* zinc-blende gallium(III) antimonide (#216), +0.8% uniaxial strain parallel to [001]: PET-OMat-S (machine-learned potential) E_strain 0.360 meV/atom, uniaxial stress (tension positive) 0.467 GPa
* ZrMo3C2N2 (P-3m1), +2% biaxial strain in the (11-20) plane: GGA-PBEsol density of states N(E) averaged over approximately E_F ± 0.2 eV 0.353 states/eV per atom, E_strain 16.28 meV/atom, average in-plane stress (σ_xx + σ_yy)/2 (tensile > 0) 12.20 GPa
* TiGeO4 (#65): GGA-PBE (remark: without LO-TO splitting) maximum zone-center phonon frequency (no LO-TO splitting) 771 cm^-1
* B2 ruthenium monoaluminide, -4.5% uniaxial strain parallel to [001]: GGA-PBE calculated E_g 0.0 eV; vs expt.: unstrained RuAl (Pm-3m): band gap = 0 eV (metallic, no gap)
* Al4NiCo2Ir (#123): DFT-LDA net spin moment 0.0 μB per atom
* Zn5Se3Te2 (Imm2), +2% uniaxial strain along [001]: r²SCAN conduction-band effective mass 0.12 m_0
* lutetium orthotantalate (LuTaO4) (#115): GGA-PBE cell volume per atom 11 Å3/atom; vs expt.: LuTaO4 (P2/c): volume = 11.92 Å³/atom (diffraction)
* TaSrSbO6 (#216): GGA-PBE (remark: doubtful) direction-averaged hole mass m_h (harmonic mean) 1.470 m_0
* hexagonal hafnium diboride: DFT-LDA cell volume per atom 10 Å3/atom; vs expt.: volume = 9.90 Å³/atom (diffraction)
* NiCo4Fe5 (#123): r²SCAN net spin moment 2.3 μB per atom; vs expt.: NiCo4Fe5 (alloy, Im-3m): saturation moment per atom = 2.126 μB (300 K, VSM saturation at room temperature)
* ordered NiGe0.125Si0.875 (#6): GFN1-xTB (tight binding) (remark: doubtful: it relaxed to a cell whose proportions differ from the given one's by over 8%) cell volume per atom 14 Å3/atom
* Mg2Na2CS (#99): PW91 conduction-band effective mass 0.18 m_0